Calculations on rutile TiO2 (P42/mnm, tetragonal) (+2% uniaxial strain parallel to [001]) with GFN1-xTB (tight binding) yield a lowest zone-center optical phonon frequency (negative if imaginary) of -201.9 cm^-1.

Calculations on Bi1 Li6 P1 (P-6m2, hexagonal) (+0.75% (0001) biaxial strain) with DFT (PBE) yield a lowest zone-center optical phonon frequency (negative if imaginary) of 77.10 cm^-1.

Calculations on hexagonal La2O2S (+2.4% (11-20) biaxial strain) with optB88-vdW yield a lowest zone-center optical phonon frequency (negative if imaginary) of 97.67 cm^-1.

Calculations on ZrVN2 (P4/mmm) with MACE-MPA-0 (machine-learned potential) (remark: not the ground state) yield a lowest zone-center optical phonon frequency (negative if imaginary) of 99.26 cm^-1.

Calculations on MnTi2HfO6 (R3) with PET-OMat-S (machine-learned potential) yield a lowest zone-center optical phonon frequency (negative if imaginary) of 141.9 cm^-1.

Calculations on Cu1 Ga1 S2 (P4/mmm, tetragonal) with DFT-LDA yield a lowest zone-center optical phonon frequency (negative if imaginary) of 75.21 cm^-1.

With DFT (PBE), we obtain for tetragonal ZrO2 (+3% (001) biaxial strain) a lowest zone-center optical phonon frequency (negative if imaginary) of -62.70 cm^-1, an average high-frequency dielectric constant of 5.566, a directionally averaged long-wavelength refractive index of 2.359 and a double refraction (ne − no) of -0.233. In experiments on ZrO2 (tetragonal, P42/nmc), the refractive index is 2.05 (film, visible region, approximate). In experiments on unstrained ZrO2 (phase not stated), the size of the birefringence is 0.07. In experiments on unstrained ZrO2 (tetragonal, P42/nmc), the electronic permittivity is 4.9 (average over directions).

With DFT (PBEsol), we obtain for ordered Ge0.25Si0.75 (C2, monoclinic) (-3% (001) biaxial strain) a lowest zone-center optical phonon frequency (negative if imaginary) of 79.87 cm^-1.

Calculations on Mn2IrCo (C2/m) with PET-OMat-S (machine-learned potential) (remark: not the ground state) yield a lowest zone-center optical phonon frequency (negative if imaginary) of 125.1 cm^-1.

With DFT (PBE), we obtain for Cr1 O4 Ta1 (Cmmm, orthorhombic) ((001) biaxial strain, ε∥ = -3%, ε⊥ = 0) a lowest zone-center optical phonon frequency (negative if imaginary) of 59.41 cm^-1.

Calculations on hexagonal-diamond Ge with PET-OMat-S (machine-learned potential) yield a lowest zone-center optical phonon frequency (negative if imaginary) of 49.43 cm^-1.

Calculations on Ca1 Ga1 Li3 Te4 (P-43m, cubic) with PET-OMAD-S (machine-learned potential) yield a lowest zone-center optical phonon frequency (negative if imaginary) of 52.52 cm^-1.

With Stillinger-Weber (force field), we obtain for HgZnSeTe (P3m1) a lowest zone-center optical phonon frequency (negative if imaginary) of 57.67 cm^-1.

With PET-OMat-S (machine-learned potential), we obtain for Cl1 Co2 N1 (P-4m2, tetragonal) a lowest zone-center optical phonon frequency (negative if imaginary) of 115.4 cm^-1.

With SevenNet-l3i5 (machine-learned potential), we obtain for Ge1 Sc1 Si1 Ta1 (Pmc21, orthorhombic) a lowest zone-center optical phonon frequency (negative if imaginary) of 92.17 cm^-1.

With PET-MAD-S 1.6 (machine-learned potential), we obtain for NbW2 (I4/mmm) (+1.6% biaxial strain in the (001) plane) a lowest zone-center optical phonon frequency (negative if imaginary) of 133.1 cm^-1.

With DFT (PBE), we obtain for PdCu3 (Pm-3m) (on the lattice of PdAu3) a lowest zone-center optical phonon frequency (negative if imaginary) of 51.89 cm^-1.

With DFT (PBEsol), we obtain for Ba2 O6 Pb1 Ti1 (Fm-3m, cubic) a lowest zone-center optical phonon frequency (negative if imaginary) of 49.48 cm^-1, an average high-frequency dielectric constant of 6.140, a directionally averaged long-wavelength refractive index of 2.478 and a double refraction (ne − no) of 0.000.

Calculations on PbTi2NbO6 (P4/mmm) with MACE-MPA-0 (machine-learned potential) yield a lowest zone-center optical phonon frequency (negative if imaginary) of -232.3 cm^-1.

Calculations on SiO2 (Ama2) (+2% biaxial strain in the (100) plane) with DFT (PBEsol) yield a lowest zone-center optical phonon frequency (negative if imaginary) of 37.83 cm^-1, an average high-frequency dielectric constant of 2.163 and a directionally averaged long-wavelength refractive index of 1.471. As measured, unstrained SiO2 (amorphous) has an electronic permittivity of 2.13. As measured, unstrained SiO2 (quartz, P3121) has a refractive index of 1.553 (at 589.3 nm, 293 K).

Calculations on Si4 Ti3 W1 (Pmmm, orthorhombic) with MACE-MPA-0 (machine-learned potential) yield a lowest zone-center optical phonon frequency (negative if imaginary) of -35.75 cm^-1.

With MACE-MPA-0 (machine-learned potential), we obtain for Ba1 O6 Pb1 Zr2 (Pmm2, orthorhombic) a lowest zone-center optical phonon frequency (negative if imaginary) of 40.97 cm^-1.

Calculations on ordered AgCuCl1.5Br0.5 (Pmm2, orthorhombic) with MACE-MPA-0 (machine-learned potential) yield a lowest zone-center optical phonon frequency (negative if imaginary) of -89.80 cm^-1.

Calculations on Ca2 P2 Zn1 (I4/mmm, tetragonal) with PET-OMAD-S (machine-learned potential) yield a lowest zone-center optical phonon frequency (negative if imaginary) of 69.88 cm^-1.

Calculations on H1 Li1 O1 (P4/nmm, tetragonal) with PBEsol+D3(BJ)-ATM yield a lowest zone-center optical phonon frequency (negative if imaginary) of 282.9 cm^-1, an average high-frequency dielectric constant of 2.424, a directionally averaged long-wavelength refractive index of 1.557 and a double refraction (ne − no) of -0.044. Experiment gives H1 Li1 O1 (P4/nmm) a refractive index of 1.464.

With MACE-MPA-0 (machine-learned potential), we obtain for Ni1 Pt1 Ru2 (P2/m, monoclinic) a lowest zone-center optical phonon frequency (negative if imaginary) of 66.45 cm^-1.

Calculations on Al1 Ga1 Se3 (Cm, monoclinic) with MACE-MPA-0 (machine-learned potential) yield a lowest zone-center optical phonon frequency (negative if imaginary) of 54.62 cm^-1.

Calculations on Cd2 I1 P1 (P3m1, trigonal) (+1% uniaxial strain parallel to [11-20]) with DFT (PBEsol) yield a lowest zone-center optical phonon frequency (negative if imaginary) of 29.66 cm^-1.

Calculations on Ba2 Nb1 O6 Y1 (Fm-3m, cubic) (-0.5% (111) biaxial strain) with PET-MAD-S 1.6+D3(BJ) (machine-learned potential) yield a lowest zone-center optical phonon frequency (negative if imaginary) of -91.91 cm^-1.

Calculations on C1 F1 K1 O3 Sr1 (P-6m2, hexagonal) (+3% uniaxial strain parallel to [0001]) with PBE+D3(BJ)-ATM yield a lowest zone-center optical phonon frequency (negative if imaginary) of 78.01 cm^-1, an average high-frequency dielectric constant of 2.309, a directionally averaged long-wavelength refractive index of 1.520 and a double refraction (ne − no) of -0.120. Experiment gives unstrained C1 F1 K1 O3 Sr1 (P-6m2) a size of the birefringence of 0.1049 (at 1064 nm, refractive indices measured at five wavelengths).

With PBE+D3(BJ), we obtain for ordered CuGaS0.5Se1.5 (P3m1, trigonal) a lowest zone-center optical phonon frequency (negative if imaginary) of -32.31 cm^-1.

Calculations on zinc-blende ZnO ([001], [110] shear strain component = +1.8%) with Tersoff (force field) yield a lowest zone-center optical phonon frequency (negative if imaginary) of 660.5 cm^-1.